DFT results

* orthorhombic MgH2 in Pbca: HSE theoretical Eg 3.0 eV
* monoclinic In15WSe16S8 in Cm: HSE theoretical Eg 1.2 eV
* monoclinic Na2ZnSiO4 in Pc: an optimally tuned hybrid with spin-orbit coupling theoretical Eg 7.0 eV
* monoclinic Na2GeSe3 in P21/c: HSE theoretical Eg 2.7 eV; vs observed: band gap 2.6 eV (absorption edge in optical transmission)
* rhombohedral LaB2C in R-3m, spin-restricted: r²SCAN theoretical Eg 0.0 eV
* rhombohedral La7Ag8InO16 in R-3m: B3LYP theoretical Eg 3.7 eV
* hexagonal CuFeO2: r2SCAN+U theoretical Eg 1.4 eV; vs observed: CuFeO2 (delafossite, R-3m): band gap 1.5 eV (indirect, approximate)
* orthorhombic BaY2NiO5 in Immm: HSE theoretical Eg 3.6 eV; vs observed: band gap 2.3 eV (photoemission and inverse photoemission)